Computed values

1. Pb3SnTe4 (#123), under biaxial strain of +2.4% in the (001) plane, other dimensions fixed: PET-OMAD-S (machine-learned potential) energy relative to the unstrained cell 12.73 meV/atom, mean in-plane stress, positive in tension 2.413 GPa
2. K2TaVO6 (#123): MACE-MPA-0 (machine-learned potential) shear modulus (Hill average) 113.5 GPa, Young's modulus (Hill average) 280.0 GPa, elastic constant C11 361.7 GPa, elastic constant C12 79.52 GPa, elastic constant C13 80.67 GPa, elastic constant C33 370.3 GPa
3. ZrGeO4 (#115): optB88-vdW calculated smallest direct gap 0.994 eV
4. B2 ScAg (#221): r²SCAN+SOC volume 19.9 Å³/atom; vs observed: volume = 19.86 Å³/atom (diffraction)
5. Eu2GaAl3 (#166): SCAN (remark: doubtful) density of states within about 0.2 eV of the Fermi level 1.131 states/eV per atom, spin polarisation near the Fermi level 61.95 %
6. Zr6FeTe2 (P-62m), +1.5% uniaxial strain along [1-100]: PBEsol (remark: doubtful) mean transverse strain -0.446 %
7. Sc4Fe2InAl (#47), under biaxial strain of -1.2% in the (010) plane: MACE-MPA-0 (machine-learned potential) volume 17.9 Å³/atom
8. SrMnPbO4 (#19): PBE+U net moment 0.43 μB/atom
9. SnSi3Ge4 (#215), under biaxial strain of +2% in the (001) plane, other dimensions fixed: PBE (remark: without LO-TO splitting) top optical phonon 353 cm-1
10. In4Ga3As7 (#160), R3m site ordering, fraction of unlike pairs = 29%: PBE energy of formation -0.26 eV/atom
11. VHf2NbC4 (#47), under biaxial strain of -3% in the (001) plane, other dimensions fixed: MACE-MPA-0 (machine-learned potential) energy relative to the unstrained cell 45.99 meV/atom, mean in-plane stress, positive in tension -23.04 GPa
12. Li2TiF6 (#136): PET-MAD-S 1.6 (machine-learned potential) volume 10.5 Å³/atom; vs observed: volume = 10.64 Å³/atom (diffraction)
13. Al2WMo (#12), under biaxial strain of +1% in the (001) plane: PET-MAD-S 1.6 (machine-learned potential) energy relative to the unstrained cell 3.797 meV/atom, mean in-plane stress, positive in tension 3.898 GPa
14. 1T-HfSe2 (#164), ε_[11-20] = -1.6%, uniaxial: PBE+D3(BJ) lattice constant a 3.707 Å, lattice constant c 6.095 Å, density 7.777 g/cm³, mean distance to the nearest neighbour 2.657 Å, shortest distance from Hf to its first shell of neighbours 2.657 Å, longest distance from Hf to its first shell of neighbours 2.669 Å; vs observed: unstrained HfSe2 (P-3m1): density = 7.46 g/cm³; unstrained HfSe2 (octahedral coordination, P-3m1): a = 3.748, c = 6.159 Å
15. Cu: r²SCAN elastic constant C44 91.42 GPa, Poisson's ratio (Hill average) 0.342, longitudinal speed of sound in a polycrystal 5.095 km/s, transverse speed of sound in a polycrystal 2.497 km/s, elastic Debye temperature 370.4 K; vs observed: C44 = 75.3 GPa, Poisson's ratio = 0.33 (fcc, approximate), longitudinal speed of sound = 4759 m/s (annealed), transverse speed of sound = 2.27 km/s (298 K), Debye temperature = 345 K (approximate)
16. HfSnO4 (#65), under biaxial strain of +1.6% in the (100) plane, other dimensions fixed: PBE lowest optical phonon at the zone centre (negative if imaginary) 114.5 cm⁻¹, mean electronic relative permittivity 4.642